First-principles data

crystal & symmetry & case & method & remark & result & measured \\
\hline
InGaO$_3$ & No. 148 & - & SevenNet-0+D3(BJ) (machine-learned potential) & - & B$_0$ 177 GPa & - \\
A-type Y2O3 & P-3m1 & - & PBEsol & - & calculated band gap 4.08 eV & Y2O3 (Ia-3): band gap = 5.6 eV (approximate) \\
MgZnSe2 & P3m1 & (11-20) surface, 6.2 Å film & HSE06@PBE & - & calculated minimum vertical band gap 3.361 eV & - \\
Na2S & Pnma & (001) surface, 12.5 Å film & RPBE & - & valence band maximum below the vacuum level 3.80 eV & - \\
Hf$_3$TiC$_4$ & No. 166 & - & SevenNet-l3i5 (machine-learned potential) & - & average volume per atom 12.0 Å³ per atom & - \\
rock-salt zinc oxide (110) surface & - & 10.7 Å film & r²SCAN+D3(BJ) & - & E$_{vac}$ − E$_{CBM}$ 4.92 eV & ZnO (P63mc): electron affinity = 4.2 eV (approximate value) \\
KBi2 & I41/amd & Sr substituting for K, under +3.6% of biaxial strain in the (001) plane, 12.5% Sr & PBEsol & doubtful & density of states within about 0.4 eV of the Fermi energy 0.471 states/eV per atom & - \\
HfTiO4 & C2/m & - & PBE & doubtful: it includes the strain energy of another functional's geometry & heat of formation -3.29 eV/atom & HfTiO4 (orthorhombic alpha-PbO2 type, disordered, Pbcn): formation enthalpy = -2034 kJ/mol (powder, 298 K, oxide-melt solution calorimetry with tabulated oxide enthalpies) \\
HfTaZr$_2$Ti$_4$Si$_8$ & No. 8 & - & revTPSS & - & density of states within about 0.4 eV of the Fermi energy 0.361 states/eV per atom & - \\
FeNiB2 & P21/m & (010) surface, 9.0 Å film & PBEsol & doubtful & density of states within about 0.2 eV of the Fermi energy 0.463 states/eV per atom & - \\
Nb$_2$C (diniobium carbide) & No. 164 & (11$\bar{2}$0) facet, 4.7 Å film & PBEsol & - & density of states within about 0.2 eV of the Fermi energy 0.831 states/eV per atom & - \\
IrCu$_3$Al$_8$ & No. 21 & - & PBE & - & density of states within about 0.4 eV of the Fermi energy 0.379 states/eV per atom & - \\
LaAu2 & P6/mmm & (10-11) surface, 8.1 Å film & LDA (VWN) & - & density of states within about 0.2 eV of the Fermi energy 0.771 states/eV per atom & - \\
WMoN$_2$ (11$\bar{2}$0) surface & No. 187 & 8.5 Å film & PBEsol & - & mean nearest-neighbour distance 2.104 Å; geometric slab thickness excluding atomic radii 6.996 Å; shortest interatomic distance d$_{min}$ 2.051 Å & - \\
Cs$_2$Au$_2$I$_3$Cl$_3$ & No. 42 & - & MACE-MPA-0+D3(BJ) (machine-learned potential) & - & average volume per atom 37.2 Å³ per atom & - \\
CaYAsS & P4/mmm & - & PBEsol & - & density of states within about 0.2 eV of the Fermi energy 0.039 states/eV per atom; arithmetic mean of the Voigt and Reuss shear moduli 49.18 GPa; aggregate Young's modulus Y (VRH) 120.1 GPa; C$_{11}$ 132.2 GPa; C$_{12}$ 63.23 GPa; C$_{13}$ 23.14 GPa & - \\
Zr$_2$N & No. 136 & - & TPSS & - & density of states within about 0.4 eV of the Fermi energy 0.500 states/eV per atom & - \\
SrCa$_3$Pb$_{12}$ & No. 229 & - & r2SCAN & - & heat of formation -0.42 eV/atom & - \\
Ga$_2$PAs & No. 8 & sulfur atom occupying a phosphorus lattice site (SP) (site 2 of 2), 12.5% S & PBE & - & calculated width of the largest electronic gap close to E$_F$ 0.609 eV; calculated gap between the highest occupied and lowest unoccupied levels 0.000 eV & undoped GaP0.5As0.5 (alloy, F-43m): band gap = 2.05 eV \\
Sc3InGa2N6 & R3 & - & PBE & - & ε$_s$ 13.6 & - \\
TaSiC2 & R3m & (11-20) surface, 8.0 Å film & r2SCAN & - & workfunction 4.15 eV & - \\
ZrTi2 & P6/mmm & neutral Ti-on-Zr antisite, 36-atom cell & PBEsol & - & average outward movement of the atoms coordinating the defect site -0.038 Å; largest displacement magnitude among host-lattice atoms 0.042 Å & - \\
SnGe & No. 156 & - & LDA+SOC & - & density of states within about 0.4 eV of the Fermi energy 0.149 states/eV per atom & - \\
WMo$_2$ & No. 164 & niobium atom occupying a tungsten lattice site (NbW), under +1.2% of biaxial strain in the (0001) plane ({111} on the underlying cubic axes), 16.7% Nb & vdW-DF-cx & - & density of states within about 0.4 eV of the Fermi energy 0.550 states/eV per atom & - \\